Crystal & Symmetry & Case & Functional & Remark & Result & measured \\
\hline
SmCuSb2 & P4/nmm & - & DFT-PBEsol & - & compression modulus 80 GPa & - \\
TaBiCaO₅ & Pbca, orthorhombic & - & r²SCANh & - & calculated bandgap energy 4.3 eV & - \\
Ga₂SrAs₂ & P2/m, monoclinic & - & HSE06 with spin-orbit coupling & - & calculated bandgap energy 0.9 eV & - \\
Bi₂SeS₂ & R3̄m, rhombohedral & - & derived from AMSET without the carriers' screening of phonons (r²SCAN's bands fitted to HSE06's, with spin-orbit coupling), and from the phonons' Boltzmann equation (r²SCAN+rVV10) & - & maximum figure of merit zT under electron doping at 300 K based on the computed lattice thermal conductivity 0.0381 & - \\
D019 WIr3 & P63/mmc & - & DFT-r2SCAN & - & width of the hyperbolic energy window 0.00 eV; metric chroma (C*) 3; CIELAB lightness 80.1; color coordinate a* -2; CIELAB b* -2; minimum principal-axis plasma energy ħω_p,min 4.82 eV & - \\
CdMg₄Se₅ & P3m1, trigonal & - & Boltzmann equation in r²SCAN & - & maximum-to-minimum directional phonon thermal conductivity ratio at 300 K from the r²SCAN functional 2.62; smallest principal value of the lattice thermal conductivity tensor at 300 K calculated with the r²SCAN functional 4.17 W/m-K; r2SCAN average phonon linewidth-to-frequency ratio at 300 K 1.1 %; direction-averaged lattice contribution to the thermal conductivity at 300 K from Boltzmann transport theory at the r2SCAN level 8.68 W/m-K & - \\
GaFeMnO₄ & Imma, orthorhombic & - & r²SCAN+U, with HSE06's ε∞ & - & highest zone-centre vibrational frequency including the LO shift 666 cm-1; maximum principal refractive index n_max 2.14 & - \\
GeV₃O₉ & Cc, monoclinic & - & DFT-HSE06 & - & κ-weighted median phonon MFP (HSE06, BTE, 300 K) 7.4 nm; fractional four-phonon scattering rate Γ_4/Γ_tot of heat-carrying phonons at 300 K from the HSE06 Boltzmann transport equation (BTE) 33.1 %; κ_L/κ_L,bulk for a grain size of 50 nm (HSE06, 300 K) 81.9 % & - \\
Mg2Cu3Be & P63/mmc & - & DFT-r2SCAN & - & shear modulus of elasticity 56 GPa; elastic modulus 143 GPa & - \\
SrLaMnNbO6 & Pc & - & DFT-r2SCAN & - & compression modulus 147 GPa & - \\
zircon-type YAsO₄ & I4₁/amd, tetragonal & (100)-oriented surface & DFT-r2SCAN & - & E_vac − E_VBM 7.8 eV & - \\
AlGa₂Te₃ & C2/m, monoclinic & - & r²SCAN+D4 & - & magnetic moment 0.0 μB/atom & - \\
In2V2O7 & I41md & - & r²SCAN+U & - & min. optical phonon freq. (Γ point) -56 cm-1 & - \\
XA-type CoFe₂Si & - & - & DFT-r2SCAN & - & shear modulus of elasticity 111 GPa; elastic modulus 285 GPa & - \\
SnZrO₄ & P2/c, monoclinic & temperature: 300 & DFT-r2SCAN & - & lattice thermal conductivity along the most conductive direction at 300 K (r2SCAN) 14.03 W/m-K; Tr(κ_L)/3 of the isotopically pure material at 300 K (BTE, r2SCAN functional) 12.66 W/m-K; 4ph scattering rate Γ_4ph normalised by the total rate for heat-carrying modes at 300 K (BTE with r2SCAN force constants) 2.8 %; κ-weighted median phonon MFP (r2SCAN, BTE, 300 K) 48.0 nm; lattice thermal conductivity κ_a at 300 K from r2SCAN BTE calculations 13.82 W/m-K; lattice thermal conductivity along the b axis at 300 K (BTE, r2SCAN) 10.37 W/m-K & - \\
TiY₂N₃ & Immm, orthorhombic & - & DFT-r2SCAN & - & compression modulus 195 GPa & - \\
Ho5CuS4 & I4/m & - & DFT-r2SCAN & - & E_f -1.9 eV atom⁻¹ & - \\
Mo3Si4 & I4/mmm & - & Meep, on r²SCAN & - & wire-grid extinction ratio (ER) at λ = 193 nm 27.0 dB; TM transmittance of the wire-grid polarizer at 193 nm 39 % & - \\
Mo2BeB & Amm2 & - & DFT-r2SCAN & - & magnetic moment 0.0 μB/atom & - \\
Co₂BaSi₂O₇ & C2/c, monoclinic & - & Boltzmann equation in r²SCAN+U & - & relative contribution of phonon coherences to the lattice thermal conductivity at 300 K (BTE, r2SCAN+U) 26.00 %; mean phonon Γ/ω at 300 K (r2SCAN+U BTE) 3.00 % & - \\
GaZn₂Pt & P6₃/mmc, hexagonal & - & the bands' velocities (r²SCAN, with PBEsol's spin-orbit correction) & - & unscreened plasma frequency ω_p from the r²SCAN functional 5.93 eV & - \\
AlInP₂ & P4̄m2, tetragonal & - & DFT-HSE06 & - & lattice thermal conductivity along the most conductive direction at 300 K from the Boltzmann transport equation with HSE06 44.06 W/m-K & - \\
SnNi₂ZrScSb & R3m, rhombohedral & - & DFT-r2SCAN & - & magnetic moment 0.0 μB/atom & - \\
WC-type VN & P-6m2 & - & phonons alone in r²SCAN, at 300 K & - & conduction-electron mean free path at 300 K calculated with r2SCAN plus any correction for spin-orbit interaction 38.4 nm; phonon-limited electrical resistivity at 300 K 20.02 μΩ cm & VN (NaCl type, Fm-3m): resistivity 85.9 μΩ cm (298 K) \\
Sc4Bi3Te & Pmm2 & spin-orbit: if heavy & Ziman's formula (on r²SCAN's electron-phonon coupling, with PBEsol's spin-orbit correction) & - & temperature coefficient of the phonon-limited resistivity at 300 K (r2SCAN, with any spin-orbit correction) 0.366 % per K & - \\
Ga₂Zn₃CdCu₂S₈ & P1, triclinic & - & Boltzmann equation in the hybrid HSE06 & - & ratio of coherences' conductivity κ_C to total lattice thermal conductivity at 300 K (Boltzmann equation, HSE06) 2.14 %; lattice thermal conductivity anisotropy κ_max/κ_min at 300 K (HSE06) 1.13; smallest principal value of the lattice thermal conductivity tensor at 300 K (HSE06) 7.71 W/m-K; mean fractional phonon linewidth ⟨Γ/ω⟩ at T = 300 K from HSE06 2.8 %; mean phonon thermal conductivity at 300 K from Boltzmann transport with the HSE06 hybrid functional 8.25 W/m-K & - \\
Ga₂Zn₃CdAg₂S₈ & P1, triclinic & (011)-oriented surface & DFT-r2SCAN & - & γ_surf 0.4 J m-2 & - \\
zircon-type VScO₄ & I4₁/amd, tetragonal & - & r²SCAN+U & - & compression modulus 165 GPa & bulk modulus 178 GPa (zircon, 300 K, high-pressure powder XRD) \\
Rh₇Y₃P₄ & C2/m, monoclinic & - & DFT-r2SCAN & - & maximum zone-center phonon frequency without the nonanalytic correction 365 cm-1; minimum optical vibrational frequency 75 cm-1; Y vibrational wavenumber (in phase with its own images) 162.2 cm-1 & - \\
CrAg₂O₂ & P3̄m1, trigonal & - & DFT-r2SCAN & - & shear modulus of elasticity 44 GPa; elastic modulus 119 GPa & - \\
iridarsenite (IrAs₂) & - & - & DFT-r2SCAN & - & magnetic moment 0.0 μB/atom & - \\
Ga₁₂PdDy₄ & Im3̄m, cubic & - & DFT-r2SCAN & 4f moments left out & magnetic moment 0.0 μB/atom & - \\